{"compound": "trigonal Mo2S3Se", "space_group": "P3m1, no. 156", "system": "uniaxially strained by -2% along [0001]", "method": "PBE0@PBE", "computed Eg [eV]": 1.68, "lab value": "Mo2S3Se (alloy, P63/mmc): optical gap 1.79 eV (1 layer, photoluminescence)"}
{"compound": "alpha-trisilicon tetranitride", "system": "ε_biax = -3.6% in the (0001) plane", "method": "SevenNet-0 (machine-learned potential)", "V/N [Å³/atom]": 10.2, "lab value": "unstrained Si3N4 (P31c): volume 10.49 Å³/atom (diffraction)"}
{"compound": "orthorhombic Sn2ScTaO6", "space_group": "Pmm2, no. 25", "method": "r2SCAN+rVV10", "computed Eg [eV]": 1.87}
{"compound": "monoclinic HfZr2N3", "space_group": "P21/m, no. 11", "method": "DFT-PBE", "V/N [Å³/atom]": 12.0}